Within r²SCAN, LaPdAl₄Ge₂ [R3̄m, #166] is found to have a volume per atom of 20.4 Å³/atom. Rb₂Ca₂BiP [P4mm, #99] was studied in r²SCAN+rVV10, where its volume per atom equals 37.0 Å³/atom. Within r²SCAN, LaPt₃Sn [P4mm, #99] is found to have a volume per atom of 21.4 Å³/atom. KSmGeSe₄ [P2₁, #4] was studied in r²SCAN+rVV10, where its volume per atom equals 28.5 Å³/atom. In the lab, it shows a volume of 28.80 Å³/atom (298 K, diffraction). TiCoRuSn [F4̄3m, #216] was studied in r²SCAN, where its volume per atom equals 14.8 Å³/atom. Ca₅In₂Sb [I4/mcm, #140] was studied in r²SCAN, where its volume per atom equals 31.7 Å³/atom. Within r²SCAN+U, La₃Ti₄O₁₂ [Pnma, #62] is found to have a volume per atom of 12.4 Å³/atom. Sr₂PdPtBi₄ [Amm2, #38] was studied in r²SCAN+rVV10, where its volume per atom equals 29.3 Å³/atom.